Computed values

[GW (G0W0 from HSE06)] ScInN2 [R3m], -0.75% uniaxial strain along [0001]: calculated lowest direct bandgap = 2.493 eV
[hybrid DFT (HSE06)] chalcopyrite AGSe, uniaxial ε_[110] = +2.4%, ε⊥ = 0 (remark: without LO-TO splitting): highest optical phonon frequency at Γ = 236 1/cm; vs experimental value: unstrained AgGaSe2 (I-42d): highest zone-centre phonon = 252.1 cm⁻¹ (polarised infrared spectroscopy)
[DFT-PBEsol] Rb2BiIO6 [Fm-3m]: lowest q = 0 optical phonon frequency ν_opt (minus sign if imaginary) = 100.8 1/cm, ne − no = 0.000
[PET-OMat-S (machine-learned potential)] Li3TaS4 [P-43m] (remark: without LO-TO splitting): highest optical phonon frequency at Γ = 444 1/cm
[hybrid DFT (HSE06)] GdGaAl3 [I4mm]: lowest q = 0 optical phonon frequency ν_opt (minus sign if imaginary) = 91.52 1/cm
[r2SCAN+D3(BJ)] Ga2Al2Te5S [Cm] (remark: doubtful: the cells may differ in a second way, such as a distortion that only some of them made, so their differences needn't come from the stated change): highest phonon frequency at q = 0 for the cell used in the calculation = 361.5 1/cm
[rVV10] LaH2I [R-3m], +3% shear strain between [11-20] and [1-100]: strain energy Es = 2.069 meV per atom, σ_shear = 1.052 GPa
[hybrid DFT (HSE06)] MoPt6Zn [P4/mmm]: mean atomic volume = 14.9 Å3/atom
[DFT (r2SCAN)] Ga2NSb [Pmc21], -1.2% strain applied along the [100] axis: electronic density of states near the Fermi level (within about 0.2 eV) = 0.189 states/eV per atom, strain energy Es = 0.813 meV per atom, σ (uniaxial, tension positive) = -1.149 GPa
[DFT-PBEsol] Zn2TiSnO6 [R3] (remark: without LO-TO splitting): highest optical phonon frequency at Γ = 713 1/cm
[DFT-PBEsol] BaHfN2 [P4/nmm] (remark: without LO-TO splitting): highest optical phonon frequency at Γ = 712 1/cm
[DFT (r2SCAN)] CrCoNi2 [P4/mmm], on the lattice of CrCoPt2: calculated band gap Eg = 0.00 eV
[DFT (r2SCAN)] Au3AgZn4 [R-3m]: lowest q = 0 optical phonon frequency ν_opt (minus sign if imaginary) = 38.93 1/cm
[DFT-PBEsol] SiGe2S6 [Fdd2] (remark: doubtful): harmonic mean of the directional hole effective masses = 2.778 m_e
[BEEF-vdW] La2HfZrGe2 [Immm]: electronic density of states near the Fermi level (within about 0.2 eV) = 1.447 states/eV per atom
[revM06] CuInSiS4 [I-4], +1% biaxial strain parallel to (001), zero out-of-plane strain: calculated lowest direct bandgap = 4.491 eV